First-principles data

Within PBEsol, MoCu (P4/mmm) is found to have a lattice constant a of 2.562 Å, a lattice constant c of 4.066 Å, a density of 9.926 g/cm³ and a mean distance to the nearest neighbour of 2.562 Å. Within PBE, GaBP2 (R3m) is found to have a bulk modulus of 103 GPa. Cu₂Pt₂Co₃ (I4/mmm, tetragonal) was studied in PET-OMat-S (machine-learned potential), where its lowest optical phonon at the zone centre (negative if imaginary) equals 61.61 cm⁻¹. Fe2Co2Ni (I4mm) was studied in LDA, where its lattice constant a equals 2.394 Å, its lattice constant c equals 17.11 Å, its density equals 9.761 g/cm³ and its mean distance to the nearest neighbour equals 2.374 Å. Nb₃TaTi₂N₆ (Cm, monoclinic) (+1.2% biaxial strain parallel to (100)) was studied in PET-OMat-S (machine-learned potential), where its energy relative to the unstrained cell equals 5.389 meV/atom and its mean in-plane stress, positive in tension equals 6.258 GPa. LiInBr2I2 (P2/m) (-1% biaxial strain in the (100) plane) was studied in PBE+D3(BJ), where its longest distance from I to its first shell of neighbours equals 2.943 Å and its strain normal to the (100) plane equals 0.528 %. InTl₂SbS₄ (P4̄2c, tetragonal) was studied in PBE, where its density equals 5.314 g/cm³, its mean distance to the nearest neighbour equals 2.688 Å, its lattice constant a equals 7.837 Å and its lattice constant c equals 7.871 Å. NiFeO3 (R32) was studied in r2SCAN, where its net magnetic moment equals 0.00 μB/atom. In the lab, CdTe (P63mc) shows a band gap of 1.47 eV (film, UV-Vis absorption). wurtzite CdTe (P6₃mc, hexagonal) was studied in GW (G0W0 from PBE), where its calculated band gap equals 1.33 eV. Within PET-OMAD-S (machine-learned potential), a sheet of InS (+1.5% uniaxial strain in its plane, at right angles to a shortest lattice vector) (remark: without LO-TO splitting) is found to have a highest zone-center phonon frequency of 285 cm-1. As measured, TiHfO4 (orthorhombic, Pbcn) has an optical gap of 3.42 eV (film, as deposited, indirect allowed transition, XPS Hf:Ti 0.48:0.52, optical absorption). Within PBEsol, TiHfO₄ (P4̄2₁m, tetragonal) (keeping the HfSnO₄ lattice) is found to have a calculated band gap of 2.14 eV. Within LDA, Cd₄SSe₂Te (Pm, monoclinic) (+2% (001) biaxial strain, out-of-plane dimension fixed) (remark: doubtful: the gap is so narrow that the bands may be crossed or inverted) is found to have a calculated band gap of 0.09 eV.